DFT results

According to DFT-HSE06, Hf<sub>2</sub>GaSb<sub>3</sub> in P-4m2, No. 115 has a bulk modulus calculated with the HSE06 hybrid functional of 103 GPa, an elastic shear modulus μ at the HSE06 level of 71 GPa and a modulus of elasticity (HSE06) of 173 GPa. At the DFT-r2SCAN level, CaAlSn<sub>5</sub> in R3m, No. 160 shows a density of 4.84 g cm⁻³, an energy above the convex hull of competing phases of 108 meV/atom, a cohesive energy (E<sub>coh</sub>) of 3.27 eV atom⁻¹ and a density of states at the Fermi level of 0.34 per eV per atom. At the r2SCAN+rVV10 level, HgGeMoBr<sub>6</sub> in P-1, No. 2 shows a calculated E<sub>g</sub> (direct) of 2.21 eV. According to DFT-r2SCAN, CrFeNi<sub>2</sub> in P4/mmm, No. 123 has a volume of 11 A^3/atom. According to r2SCAN+U+rVV10, CdMnGeO<sub>4</sub> in Pnma, No. 62 has an E(lowest collinear) − E(noncollinear) of 0.0 meV per magnetic atom, a frozen-geometry noncollinear (NCL) energy gain of 0.0 meV per magnetic atom, a stabilisation energy of non-coplanar magnetic order with respect to the lowest-energy planar or collinear order of 0.0 meV per magnetic atom, an energy gain of the lowest magnetic state found (collinear or noncollinear) over the trial's own order of 0.0 meV per magnetic atom, a net moment per magnetic atom from an unconstrained noncollinear calculation of 0.00 Bohr magnetons and a magnetization allowing for noncollinear spins of 0.00 T. At the r2SCAN+rVV10 level, Co<sub>2</sub>Zn in P-3m1, No. 164 shows a largest atom-resolved magnetic moment of 1.84 Bohr magnetons, a saturation magnetisation μ_0M_s of 0.00 T, an absolute DOS spin polarization at E<sub>F</sub> of 0.00 % and a lowest energy among non-FM spin configurations, referenced to FM of -9.6 meV per magnetic atom. According to r2SCAN+rVV10, Mn(NH<sub>2</sub>)<sub>2</sub> in P4<sub>2</sub>/nmc, No. 137 has a formation enthalpy of -0.4 eV atom⁻¹. At the r2SCAN+rVV10 level, Bi<sub>2</sub>PN in P2<sub>1</sub>, No. 4 shows a density of 7.84 g cm⁻³, an energy above the convex hull of competing phases of 170 meV/atom, a cohesive energy (E<sub>coh</sub>) of 3.37 eV atom⁻¹ and a density of states at the Fermi level of 0.00 per eV per atom. At the DFT-r2SCAN level, the (011) facet of Y<sub>3</sub>GeO<sub>7</sub> in C222<sub>1</sub>, No. 20 shows a surface formation energy of 0.9 J m⁻². At the DFT-r2SCAN level, MnCo<sub>7</sub>Al<sub>6</sub> in R-3, No. 148 shows a modulus of rigidity of 112 GPa and a tensile modulus of 280 GPa. According to DFT-HSE06, LuAl<sub>3</sub>C<sub>3</sub> in R-3, No. 148 has a volume of 13 A^3/atom. According to r2SCAN+U, Co(IO3)4 in P21 has a formation enthalpy of -0.4 eV atom⁻¹. At the r2SCAN, with the LDA for the positron level, TaOsIr in I4<sub>1</sub>/amd, No. 141 shows a positron bulk lifetime τ<sub>b</sub> of 102 ps. According to r2SCAN+rVV10, TeSO in Pbca, No. 61 has a net spin moment of 0.0 Bohr magnetons per atom. At the DFT-PBEsol level, CrTh<sub>2</sub>N<sub>4</sub> in I4/mmm, No. 139 shows a density of 10.85 g cm⁻³, an energy above the convex hull of competing phases of -15 meV/atom and a density of states at the Fermi level of 0.31 per eV per atom. According to DFT-r2SCAN, Ti<sub>2</sub>NbC<sub>3</sub> in Pnma, No. 62 has a volume of 11 A^3/atom. At the DFT-r2SCAN level, MgZnBeO<sub>3</sub> in Cmc2<sub>1</sub>, No. 36 shows a formation enthalpy of -2.5 eV atom⁻¹. At the r2SCAN+rVV10 level, Zn<sub>4</sub>PF<sub>5</sub> in I4/mcm, No. 140 shows a volume of 12 A^3/atom. According to r2SCAN+U, CoPd<sub>2</sub>ZrO<sub>6</sub> in Imma, No. 74 has a volume of 12 A^3/atom. According to DFT-r2SCAN, Y4AgGa3 in P63/mmc has a volume of 25 A^3/atom. At the DFT-r2SCAN level, Ca<sub>3</sub>IrO<sub>5</sub> in P-1, No. 2 (remark: the magnetic order is undecided) shows a largest atom-resolved magnetic moment of 0.51 Bohr magnetons, a saturation magnetisation μ_0M_s of 0.10 T and a lowest energy among non-FM spin configurations, referenced to FM of 2 meV per magnetic atom. According to DFT-r2SCAN, Ca<sub>3</sub>Zn<sub>2</sub>O<sub>5</sub> in P3m1, No. 156 has a largest atom-resolved magnetic moment of 0.23 Bohr magnetons, a saturation magnetisation μ_0M_s of 0.01 T, an absolute DOS spin polarization at E<sub>F</sub> of 75 % and a lowest energy among non-FM spin configurations, referenced to FM of 4 meV per magnetic atom. According to DFT-HSE06, Li<sub>2</sub>NiP<sub>4</sub>O<sub>12</sub> in P-1, No. 2 has a volume of 13 A^3/atom. According to DFT-HSE06, BeSi2O5 in C2/m has a calculated E<sub>g</sub> (direct) of 7.50 eV. At the PBEsol with the coupling to phonons level, TcMn<sub>6</sub>Os in P-6m2, No. 187 shows a Sommerfeld coefficient of 42.70 mJ/(mol K²). According to DFT-r2SCAN, MoAgSi<sub>2</sub> in P4mm, No. 99 (remark: the magnetic order is undecided) has a net spin moment of 0.1 Bohr magnetons per atom. According to DFT-r2SCAN, MgZnTc<sub>2</sub>O<sub>6</sub> in R3, No. 146 has a formation enthalpy of -1.9 eV atom⁻¹. At the DFT-r2SCAN level, Cu<sub>3</sub>ZrO<sub>4</sub> in P-1, No. 2 shows a formation enthalpy of -1.7 eV atom⁻¹. At the r2SCANh level, lithium gallium sulfide in I-42d, No. 122 shows a volume of 20 A^3/atom. Measurements on LiGaS2 (Pna21) find a volume of 20.01 Å³/atom (diffraction). According to DFT-r2SCAN, the (100) facet of ScAgSn in F-43m, No. 216 has a surface formation energy of 1.2 J m⁻². At the DFT-r2SCAN level, FeCo2 in I4/mmm shows a volume of 11 A^3/atom. At the DFT-r2SCAN level, ZrNH in P-62m, No. 189 shows a formation enthalpy of -1.4 eV atom⁻¹.